Simulation summary

At the r²SCAN level, tetragonal SrEuCo4P4 (P4/mmm, no. 123) shows a largest atomic moment of 6.75 μB, a magnetisation of 0.00 T, a size of the spin polarisation at Fermi level of 0.0 % and a lead of parallel spins over the best other order of 0.0 meV per magnetic atom. According to r²SCAN, rhombohedral Ca4MnO5 (R-3m, no. 166) has a net moment of 0.0 μB per atom. At the r²SCAN+rVV10 level, orthorhombic Rb2SnO2 (P212121, no. 19) shows a shear modulus of 16 GPa and a Young's modulus of 39 GPa. According to r²SCAN, hexagonal SiO2 (P61, no. 169) has a volume of 17 Å³ per atom. When SiO2 (P3121) is measured, the volume is 12.56 Å³/atom (diffraction). According to r²SCAN, cubic Sc3Sn (Pm-3n, no. 223) (remark: the magnetic order is undecided) has a largest atomic moment of 0.20 μB, a magnetisation of 0.12 T, a size of the spin polarisation at Fermi level of 26 % and a lead of parallel spins over the best other order of 4 meV per magnetic atom. According to r²SCAN+rVV10, hexagonal BN (P63mc, no. 186) has a volume of 6 Å³ per atom. Experimentally, BN (F-43m) has a volume of 5.91 Å³/atom (diffraction). According to r²SCAN, orthorhombic Sc6Co2In (Immm, no. 71) has a net moment of 0.0 μB per atom. According to r²SCAN, orthorhombic Si7B6O23 (Ima2, no. 46) has a density of 1.21 g/cm³, an energy above competing phases of 41 meV/atom and a cohesive energy of 6.54 eV/atom. At the AFQMC on cohesion (with the RPA's size correction) level, rhombohedral Pb2MgTeO6 (R-3, no. 148) shows a cohesive energy by AFQMC of 4.34 eV per atom and a share of the cohesive energy that comes from correlation of 55 %. According to PBE, EuSiF6 (R-3) has a density of 3.59 g/cm³, an energy above competing phases of -44 meV/atom and a cohesive energy of 5.10 eV/atom. At the r²SCAN level, Gd2CdPb2 (P4/mbm) shows a volume of 28 Å³ per atom. According to rev-vdW-DF2, GeAsF7 (R3m) has a net moment of 0.0 μB per atom. At the r²SCAN level, thorite (ThSiO4) shows a density of 6.65 g/cm³, an energy above competing phases of -19 meV/atom and a cohesive energy of 7.29 eV/atom. Experimentally, it has a density of 6.7 g/cm³ (tetragonal, 298 K). At the r²SCAN level, ThPdSn (R3m) shows a net moment of 0.0 μB per atom. At the PBE level, CeTi2N4 (Cmcm) shows a bulk modulus of 197 GPa. According to r²SCAN, rhombohedral CuC4N3 (R-3c, no. 167) has an energy of formation of 0.6 eV per atom. According to r²SCAN, PbB2O4 (Pbcn) has a density of 5.55 g/cm³, an energy above competing phases of 25 meV/atom and a cohesive energy of 6.04 eV/atom. In experiments on PbB2O4 (phase not stated), the density is 5.598 g/cm³ (293 K, anhydrous). According to r²SCAN, orthorhombic Mn3Ni2Al (Cmmm, no. 65) has a largest atomic moment of 3.76 μB, a magnetisation of 1.93 T, a size of the spin polarisation at Fermi level of 7 % and a lead of parallel spins over the best other order of 39 meV per magnetic atom. According to r²SCAN+U+rVV10, monoclinic Cs2RbMn2F9 (C2, no. 5) has a volume of 17 Å³ per atom. At the r²SCAN+U level, orthorhombic CaCo2MnO6 (Cmcm, no. 63) (remark: the magnetic order is undecided) shows a net moment of 0.3 μB per atom. According to r²SCAN+rVV10, tetragonal FeGa2Se4 (I-4, no. 82) has a largest atomic moment of 3.34 μB, a magnetisation of 0.00 T and a lead of parallel spins over the best other order of -5 meV per magnetic atom. According to PBE, monoclinic CaLa2GeO6 (P21/c, no. 14) has a density of 5.98 g/cm³, an energy above competing phases of 77 meV/atom and a cohesive energy of 6.12 eV/atom. According to r²SCAN, CaZnSbF (P4/nmm) has a net moment of 0.0 μB per atom. According to r²SCAN, tetragonal MgZrNi2Sb2 (I-42d, no. 122) has an energy of formation of -0.7 eV per atom. At the HSE06 level, orthorhombic Bi2O2S (Pnnm, no. 58) shows an energy of formation of -0.9 eV per atom. According to r²SCAN, hexagonal TlAgS (P63/mmc, no. 194) has a volume of 24 Å³ per atom. At the r²SCAN+rVV10 level, PbICl (F-43m) shows a net moment of 0.0 μB per atom. According to r²SCAN, EuNi2 (P63/mmc) has a largest atomic moment of 6.80 μB, a magnetisation of 1.60 T and a size of the spin polarisation at Fermi level of 68 %. At the PBE level, tetragonal NaOs2P2 (I4/mmm, no. 139) (compare: mixture) shows a volume in PBE of 16.02 Å³ per atom and a formation energy in PBE of -0.336 eV per atom. According to r²SCAN, orthorhombic TlFeSe2 (F222, no. 22) has a density of 6.52 g/cm³, an energy above competing phases of 28 meV/atom and a cohesive energy of 3.41 eV/atom. According to r²SCAN, monoclinic CsRu(PO4)2 (C2/m, no. 12) has a volume of 15 Å³ per atom. At the r²SCAN+U level, KFe4Pa3O12 (Amm2) shows an energy of formation of -2.8 eV per atom.